MAB phase manganese aluminium boride (Cmmm); DFT (r2SCAN); atomic volume 9.6 Å^3/atom [lab value: volume = 9.35 Å³/atom (diffraction)]
Sm2ScN3 (P-3m1); DFT (PBE); volumetric mass density 7.32 g/cm^3; electronic DOS g(EF) 0.03 per eV per atom
Ba2SiS4 (barium orthothiosilicate) (Ama2); r2SCAN+rVV10; volumetric mass density 3.65 g/cm^3; formation energy ΔEcp relative to the most competing phases 71 meV/atom; cohesion energy 4.93 eV per atom [lab value: Ba2SiS4 (orthorhombic, Pnma): density = 3.93 g/cm³ (X-ray density)]
NaScBr4 (P2/c); DFT (r2SCAN); volumetric mass density 3.58 g/cm^3; cohesion energy 3.62 eV per atom